Formula, Symmetry, System, Method, Remark, Result, lab value
Ca3In, Fm-3m, +2% biaxial strain in the (001) plane, DFT-r2SCAN, -, computed band gap 0.00 eV, -
rhombohedral GeSi7, R3m, (0001) plane strained biaxially by +1.6%, AM05, -, computed smallest direct gap 0.862 eV, -
zinc-blende AlP, F-43m, -, GW (G₀W₀@PBE), -, computed smallest direct gap 4.044 eV, "smallest direct gap 3.62 eV (zincblende, 300 K, excitonic gap, photoluminescence)"
rhombohedral Rh3Te8, R-3, -1.5% axial strain in the [1-100] direction, PET-OMat-S (machine-learned potential), -, volume 25.0 Å³ per atom, -
trigonal Ge5Si7, P3m1, -, TPSS, doubtful: it includes the strain energy of another functional's geometry, formation energy 0.04 eV per atom, -
orthorhombic Sr2CaV2O6, Imm2, -, PBE+U, -, "computed gap between filled and empty bands at the mesh's k-points, which can be wider than the band gap (0 if under 0.1 eV) 0.57 eV", -
trigonal HfWVC3, P-3m1, at p = 5 GPa, DFT-PBE, -, lowest optical phonon at the zone centre (negative if imaginary) 44.34 cm⁻¹, -
orthorhombic BaPbHf2O6, Pmm2, "uniaxially strained by +2.4% along [001], zero transverse strain", SCAN, -, "energy relative to the unstrained cell 5.546 meV/atom; uniaxial stress, positive in tension 5.008 GPa", -
SnGeSSe3, P3m1, -0.8% biaxial strain in the (0001) plane, PET-OMat-S+D3(BJ) (machine-learned potential), -, volume 23.1 Å³ per atom, -
trigonal GaAl2P3, P3m1, -, revPBE+D3(BJ), -, hole mass (harmonic mean over directions) 0.304 m_e, -
orthorhombic SrSnO3, Cmcm, -, DFT-r2SCAN, -, energy relative to the Imma structure 64.73 meV/atom, -
monoclinic Si3Ge5, Pm, (010) plane strained biaxially by +1%, PET-MAD-S 1.6 (machine-learned potential), -, volume 22.1 Å³ per atom, -
orthorhombic Fe3Mn5Pt8, Amm2, -, PET-OMat-S (machine-learned potential), not the ground state, formation energy -0.31 eV per atom, -
cubic CaSnO3, Pm-3m, lattice fixed to that of CaTiO3, DFT-PBEsol, doubtful, hole mass (harmonic mean over directions) 0.923 m_e, -
C15 HfCo2, -, "uniaxially strained by +3% along [001], zero transverse strain", DFT-PBE, -, "density of states within about 0.2 eV of the Fermi level 1.290 states/eV per atom; spin polarisation near the Fermi level -49.28 %; largest spin moment on one atom 0.857 μB; energy relative to the unstrained cell 9.159 meV/atom; uniaxial stress, positive in tension 7.357 GPa", -
K4CdP2, R-3m, -, DFT-PBE, without LO-TO splitting, highest zone-center phonon frequency 327 cm⁻¹, "highest zone-centre phonon 355 cm⁻¹ (powder, far-infrared absorption)"
orthorhombic Pb3S2Se, Immm, -0.75% axial strain in the [100] direction, DFT-PBEsol, without LO-TO splitting, highest zone-center phonon frequency 205 cm⁻¹, -
trigonal In4Ga2PAs5, P3m1, at p = 1.5 GPa, MACE-MPA-0 (machine-learned potential), -, volume 26.5 Å³ per atom, -
MgZn7Se8, Pm, -, HSE06@PBE, -, computed smallest direct gap 2.492 eV, -
orthorhombic IrCu2NiAl4, Pmm2, -, DFT-PBEsol, -, density 7.886 g/cm³; mean distance to the nearest neighbour 2.519 Å; lattice constant a 2.947 Å; lattice constant b 4.161 Å; lattice constant c 8.342 Å; mean distance from the Cu site to its 8 nearest neighbours 2.563 Å, -
CSi2, P3m1, -, MS2, doubtful: it includes the strain energy of another functional's geometry, formation energy 0.28 eV per atom, -
orthorhombic Ba2SrSn3O9, Cmmm, -, HSEsol, -, computed band gap 2.16 eV, -
B1 HgTe, -, initialized in the P3121 phase, MACE-MPA-0 (machine-learned potential), doubtful: the cell's symmetry or starting geometry may have kept it from a lower structure, bulk modulus 45 GPa, "HgTe (phase not stated): bulk modulus 47.6 GPa (4 K, adiabatic)"
tetragonal CaCdO2, P4/mmm, "(001) biaxial strain, ε∥ = +3.6%, ε⊥ = 0", DFT (LDA), -, lowest optical phonon at the zone centre (negative if imaginary) 115.8 cm⁻¹, -